Calculated properties

According to HSE06, Ba2SiSe4 in P2_1/m has a calculated min. direct gap of 3.26 eV.
At the r²SCAN+rVV10 level, GdMg3 in Fm-3m shows a bulk modulus B of 42 GPa.
According to r²SCAN, KNaZn2Sb2 in P-3m1 has a calculated band gap of 1.1 eV.
At the r²SCAN+rVV10 level, ReNBr3 in P-1 shows a calculated density of 5.48 g/cm3, an energy relative to competing phases of 43 meV per atom and a cohesive energy per atom of 3.77 eV/atom.
According to r²SCAN, elpasolite Cs2NaYBr6 in Fm-3m has an atomic volume of 36 Å3/atom. As measured, Cs2NaYBr6 (Fm-3m) has a volume of 36.12 Å³/atom (diffraction).
According to constrained RPA (on PBEsol's bands without spin), NiPSe3 in C2/m has a cRPA Hubbard U for the frontier d bands of 1.3 eV, an intra-atomic exchange parameter J_cRPA for the frontier d states of 0.24 eV, a U/W (cRPA, frontier d bands) of 1.02 and an interionic electron-transfer cost normalised to the hopping-induced spread of the orbitals of 1.23.
At the PBEsol level, Mg3WN4 in Cmcm shows an E_f of -0.9 eV/atom.
According to r²SCAN, Ba2Au2BiSb in P-6m2 has a calculated density of 8.59 g/cm3, an energy relative to competing phases of 5 meV per atom, a cohesive energy per atom of 3.63 eV/atom and a density of states at the Fermi energy of 0.039 per eV per atom.
According to r²SCAN, LiTlF4 in I4_1/a has an E_f of -2.4 eV/atom.
At the evGW0 from r²SCAN level, BaCa2Br6 in P-31m shows an Eg^dir (evGW₀) of 7.78 eV.
According to r²SCAN, LiGaO2 in Fd-3m has a G-modulus of 96 GPa and a Young's modulus of 238 GPa.
At the r²SCAN level, Na2PtBr6 in P-31m shows an atomic volume of 28 Å3/atom.
At the r²SCAN level, TiTa2B6 in P6/mmm shows an atomic volume of 9 Å3/atom.
According to G0W0@r²SCAN, KAsO3 in Pbcm has a calculated smallest vertical QP gap minus fundamental QP gap (G₀W₀ without e–h interaction) of 0.00 eV.
According to r²SCAN, V6RuOs in Pm-3 has an E_f of -0.3 eV/atom.
At the HSE06 level, PaCI in Pmmn shows a calculated min. direct gap of 2.20 eV.
At the r²SCAN level, DyLuS3 in R3 shows an atomic volume of 26 Å3/atom.
According to r²SCAN, LuTaOs2 in Fm-3m (spin-unpolarized) has an atomic volume of 17 Å3/atom.
At the PBE level, CsBaCl3 in Pnma shows a calculated density of 3.44 g/cm3, an energy relative to competing phases of 23 meV per atom and a cohesive energy per atom of 3.74 eV/atom.
According to PBE, ReNi in Pmma has a bulk modulus B of 292 GPa.
At the HSE06 level, bismuthinite (Bi2S3) in Pnma shows a calculated min. direct gap of 2.04 eV. In the lab, Bi2S3 (Pnma) shows a smallest direct gap of 1.7 eV (electrodeposited film).
According to HSE06, MnPd2F6 in P4_2/mnm has a maximum magnetic moment on an individual atom of 4.24 Bohr magnetons, a spontaneous magnetization of 0.09 T and an E(lowest non-FM order) − E(FM) of -53 meV per magnetic atom.
According to r²SCAN, Ba8YNi in P-3m1 has a magnetization M of 0.0 μ_B/atom.
At the PBE level, FeV(BO3)2 in R-3 shows a maximum magnetic moment on an individual atom of 3.67 Bohr magnetons, a spontaneous magnetization of 0.38 T and a modulus of the electron spin polarization P(EF) of 100 %.
According to r²SCAN+U, Li2CoO3 in Fddd has a bulk modulus (K) of 133 GPa, a G-modulus of 94 GPa and a Young's modulus of 229 GPa.
According to rev-vdW-DF2, Au2IBr in R3 has a calculated density of 7.70 g/cm3 and an energy relative to competing phases of 54 meV per atom.
According to r²SCAN, Cs2NaInH6 in P-3m1 has a calculated density of 3.83 g/cm3, an energy relative to competing phases of 7 meV per atom and a cohesive energy per atom of 2.09 eV/atom.
According to r²SCAN+rVV10, Tl2AgCuTe2 in Pmn2_1 has a bulk modulus B of 46 GPa.
At the r²SCAN level, RbMn2P2H in Cmcm shows an E_f of -0.6 eV/atom.
According to r²SCAN, NaRh6GeAs3 in P-6m2 has a calculated density of 9.30 g/cm3, a cohesive energy per atom of 4.78 eV/atom and a density of states at the Fermi energy of 0.413 per eV per atom.
According to PBE, Eu2NbMoN4 in Pmma has a magnetization M of 1.6 μ_B/atom.
At the r²SCAN level, La2Rh3Ga in R-3m shows a bulk modulus B of 121 GPa.